Computed values

formula, symmetry, system, method, remark, result, lab value
Hf3MoN2, "Amm2, orthorhombic", "uniaxial ε_[001] = +3.6%, ε⊥ = 0", DFT-PBE, -, electronic density of states near the Fermi level (within about 0.2 eV) 0.550 states/eV per atom; strain-induced change in total energy 21.00 meV per atom; longitudinal stress in uniaxial tension (+) or compression (−) 12.48 GPa, -
MoP3TaTi, "P3m1, trigonal", -, revPBE, doubtful: it includes the strain energy of another functional's geometry, formation energy per atom -0.86 eV per atom, -
GePd3Pt3Si2, "P-62m, hexagonal", "(0001) biaxial strain, ε∥ = +3.6%, ε⊥ = 0", LAK, -, electronic density of states near the Fermi level (within about 0.2 eV) 0.191 states/eV per atom, -
dolomite-type C2CdMgO6, -, (0001)-plane biaxial strain: -1.5%, PET-MAD-S 1.6 (machine-learned potential), -, "strain-induced change in total energy 3.458 meV per atom; average in-plane normal stress (+ tensile, − compressive) -3.673 GPa", -
ZrC, P63mc, on the lattice of SnC, DFT-PBEsol, -, lowest zone-center optical phonon frequency (negative if imaginary) 68.33 cm⁻¹, -
ordered W0.25Mo0.75O3, -, "two-dimensional structure, uniaxially strained in-plane by +0.5%, normal to a shortest lattice vector", HSEsol, -, calculated Eg 1.06 eV, -
CdLi2Nb2O7, "I4/mmm, tetragonal", -, WC, -, calculated minimum direct band gap 2.107 eV, -
Ag3In2Sn2, "C2/m, monoclinic", -, DFT-PBE, -, d_min(Ag–first shell) 2.930 angstrom; first-shell Ag bond distance (max.) 2.986 angstrom, -
Cr3Sb4W, "P2/m, monoclinic", -, DFT-PBEsol, -, lattice constant a 5.656 angstrom; unit cell dimension b 3.947 angstrom; length of lattice vector c 7.052 angstrom; D_calc 8.722 g/cm³; mean nearest-neighbour distance 2.688 angstrom; lattice parameter β (conventional cell) 90.08 °, -
Cs2AuAsI6, P4/mmm, -, DFT-r2SCAN, -, electronic density of states near the Fermi level (within about 0.2 eV) 0.261 states/eV per atom, -
AsPS4, "I-4, tetragonal", -, PET-OMAD-S (machine-learned potential), -, lowest zone-center optical phonon frequency (negative if imaginary) 41.37 cm⁻¹, -
Na2NbO6Ta, "R-3, rhombohedral", -, DFT-r2SCAN, -, calculated Eg 2.78 eV, -
BaCaHf2O6, "P4/mmm, tetragonal", -, SevenNet-0 (machine-learned potential), -, bulk modulus K 164 GPa, -
Co2Ge2La, "I4/mmm, tetragonal", P = 8 GPa, revPBE, "doubtful: the average over energy may be far from the value at the Fermi level itself, and can even change the other way", electronic density of states near the Fermi level (within about 0.2 eV) 0.724 states/eV per atom, -
Al5As2PSb2, "Cm, monoclinic", with the lattice vectors of Ga5PAs2Sb2, DFT (LDA), -, calculated minimum direct band gap 0.835 eV, -
Cd2Rh, "P4/mmm, tetragonal", (001)-plane biaxial strain: +1.6%, WC, without LO-TO splitting, highest Γ-point phonon frequency 219 cm⁻¹, -
ordered W0.5Mo0.5S2, -, "two-dimensional structure, biaxial strain ε∥ = +2%", PET-OMat-S (machine-learned potential), -, strain-induced change in total energy 11.03 meV per atom; average in-plane stress (tensile positive) 2.942 N/m, -
Cu2InGaO4, P-3m1, +1.2% biaxial strain in the (0001) plane, DFT-PBE, -, calculated minimum direct band gap 0.810 eV, -
HfZr2TiO8, I-42m, +0.8% uniaxial strain along [001], DFT-r2SCAN, doubtful, electron band mass 3.01 m₀, -
CsCl-type BePd, -, -, DFT-r2SCAN, -, electronic density of states near the Fermi level (within about 0.2 eV) 0.388 states/eV per atom; Fermi-surface average of vF 5.970 10⁵ m/s, -
Bi7Br3, C2/m, at 3 GPa, DFT-PBEsol, -, average volume per atom 29.4 Å^3/atom, -
Ag2AsKO4, "I-42m, tetragonal", -, DFT-PBEsol, -, formation energy per atom -1.01 eV per atom, -
cubic BaO3Ti, "Pm-3m, cubic", [110] axis strained uniaxially by -0.5%, vdW-DF-cx, -, hole eff. mass (directional harmonic avg.) 1.108 m₀; strain-induced change in total energy 0.304 meV per atom; longitudinal stress in uniaxial tension (+) or compression (−) -1.588 GPa, -
AlCu, "P-6m2, hexagonal", (0001)-plane biaxial strain: +2.4%, DFT (LDA), -, out-of-plane strain ε⊥ for the (0001) orientation -1.652 %, -
BiCl2CuS, "Cmcm, orthorhombic", [100] axis strained uniaxially by -1%, PET-OMat-S+D3(BJ) (machine-learned potential), -, average volume per atom 21.1 Å^3/atom, unstrained BiCl2CuS (Cmcm): volume = 21.81 Å³/atom (diffraction)
ordered InSe0.25S0.75, "P-3m1, trigonal", (0001)-plane biaxial strain: -1%, r²SCAN+D3(BJ), -, average volume per atom 26.9 Å^3/atom, -
S7SeSn2Ti2, -, two-dimensional structure, MS2, -, electronic density of states near the Fermi level (within about 0.2 eV) 0.109 states/eV per atom, -
cubic Laves phase Au2Na, -, "uniaxial ε_[110] = +1.5%, ε⊥ = 0", PET-OMAD-S (machine-learned potential), -, strain-induced change in total energy 1.647 meV per atom; longitudinal stress in uniaxial tension (+) or compression (−) 1.764 GPa, -
CuAlO2, P3m1, -, MACE-MPA-0 (machine-learned potential), without LO-TO splitting, highest Γ-point phonon frequency 786 cm⁻¹, "CuAlO2 (delafossite 3R, R-3m): highest zone-centre phonon = 773 cm⁻¹ (powder, 300 K, Raman spectroscopy)"
21R-CSi, -, (0001)-plane biaxial strain: +1.6%, PET-OMat-S (machine-learned potential), -, average volume per atom 10.8 Å^3/atom, unstrained CSi (P3m1): volume = 10.33 Å³/atom (diffraction)
Cl6LiNb, "R-3, rhombohedral", [0001] axis strained uniaxially by -1.6%, DFT-PBEsol, -, electron band mass 1.43 m₀, -
ordered Ta0.5Nb0.5N, "P3m1, trigonal", -, DFT (LDA), doubtful: it includes the strain energy of another functional's geometry, formation energy per atom -1.08 eV per atom, -